- ordered Zn<sub>0.5</sub>Cd<sub>0.5</sub>Ga<sub>2</sub>O<sub>4</sub> (space group C2/m), +3.6% shear, axes [001] and [010]: evGW0@r2SCAN theoretical E<sub>g</sub> 2.93 eV
- Al<sub>3</sub>N<sub>2</sub>As (space group I-4m2): PET-OMAD-S (machine-learned potential) average volume per atom 13.7 Å^3/atom
- NiAuTe (space group F-43m), cell parameters taken from NiCuTe: DFT-r2SCAN (remark: without LO-TO splitting) maximum zone-center phonon frequency (no LO-TO splitting) 242 1/cm
- Y<sub>2</sub>NiP (space group Amm2): optB88-vdW (remark: doubtful: it includes the strain energy of another functional's geometry) formation enthalpy -1.03 eV/atom
- In<sub>2</sub>Ga<sub>2</sub>Al<sub>2</sub>SbAs<sub>5</sub> (space group P1): evGW@r2SCAN theoretical E<sub>g</sub> 1.33 eV
- cadmium cyanamide (CdCN<sub>2</sub>) (space group R-3m), +1.2% shear, axes [11-20] and [1-100]: DFT (LDA) lowest zone-center optical phonon frequency (negative if imaginary) 199.8 1/cm, ε<sub>∞</sub> (isotropic average) 4.709, n<sub>∞</sub> (orientational average) 2.170
- Rb2LaAgI6 (space group P-3m1): vdW-DF3-opt1 CBM effective mass 0.52 m_e
- monoclinic ZnB2O4 (space group C2/c, No. 15): HISS theoretical E<sub>g</sub> (direct) 8.050 eV, hole effective mass (harmonic mean over directions) 1.422 m_e, G<sub>VRH</sub> 68.26 GPa, Young's modulus (Voigt–Reuss–Hill average) 170.3 GPa, Hill-averaged Poisson ratio 0.248, aggregate compressional wave velocity V<sub>P</sub> 6.749 km/s
- ordered PdGe<sub>0.5</sub>Si<sub>0.5</sub> (space group Pmc2<sub>1</sub>): DFT-HSE06 average volume per atom 15.3 Å^3/atom
- ZrAuZn<sub>2</sub> (space group Fm-3m): HSEsol+SOC average volume per atom 16.1 Å^3/atom
- TiTa2Sb (space group Ama2): DFT-PBEsol bulk modulus K 176 GPa
- Au<sub>5</sub>AgGa (space group P4/mmm): DFT-r2SCAN phonon-induced electrical resistivity parallel to the basal plane at 300 K 7.354 μΩ·cm, phonon-limited electrical resistivity ρ<sub>c</sub> at 300 K 8.161 μΩ·cm, λ<sub>e</sub>-ph 0.400, electron mean free path at 300 K 14.25 nm
- platinum (Pt) (space group Fm-3m), +0.75% (111) biaxial strain: DFT-r2SCAN ab-plane ρ × λ 3.809 10⁻¹⁶ Ω m², ρ<sub>0λ</sub> along c 3.366 10⁻¹⁶ Ω m², E<sub>strain</sub> 1.312 meV atom⁻¹, half-trace of the in-plane stress tensor (compression negative) 1.980 GPa
- Ti<sub>2</sub>AgNiAl<sub>2</sub> (space group P-6m2): DFT-r2SCAN calculated density 5.786 g/cm^3, mean nearest-neighbour distance 2.552 Å, lattice constant a 4.346 Å, lattice parameter c 5.549 Å, average Ag-site bond length (11 nearest neighbors) 2.771 Å
- Mg2GeO4 (space group Fd-3m), -3% uniaxial strain along [001]: HISS average volume per atom 9.8 Å^3/atom [measured: unstrained Mg2GeO4 (Fd-3m): volume = 10.01 Å³/atom (diffraction)]
- Cs2PbClI5 (space group I4mm): DFT (LDA) electronic density of states near the Fermi level (within about 0.4 eV) 0.596 states/eV per atom, max. Γ phonon freq. (computed cell) 215.1 1/cm